First-principles data

SrN6 (P2_1/m) by PET-OMAD-S (machine-learned potential) → atomic volume 14 Å³/atom
Fe3Co4Pt3 (P3m1) by r2SCAN → atomic volume 13 Å³/atom
In8AsPS4 (Amm2) by MACE-MPA-0 (machine-learned potential) → atomic volume 26 Å³/atom
Se (C2/c), at 2 GPa by rev-vdW-DF2 → atomic volume 26 Å³/atom; vs observed: Se (P21/c) at ambient pressure: volume = 29.81 Å³/atom (299 K, diffraction)
B5AlP5As (P3m1), +1.5% uniaxial strain along [11-20] by r2SCAN → atomic volume 13 Å³/atom
Mn8Sn (I4/mmm) by PBEsol → atomic volume 11 Å³/atom
Li5HF4 (R-3m) by LDA → atomic volume 8 Å³/atom
Ba2TiO4 (I4/mmm) by PBEsol → atomic volume 15 Å³/atom; vs observed: Ba2TiO4 (P21/c): volume = 17.61 Å³/atom (diffraction)
HfZr2Pt4Ge4 (Immm), at 2 GPa by HSE06 → atomic volume 17 Å³/atom
Fe2B3 (Cmcm) by r2SCAN+rVV10 → atomic volume 8 Å³/atom
ordered Sn0.4Ge0.6Se (R-3m) by PET-MAD-S 1.6 (machine-learned potential) → atomic volume 24 Å³/atom
Zn3S2Te (P6_3mc) by PBEsol → atomic volume 22 Å³/atom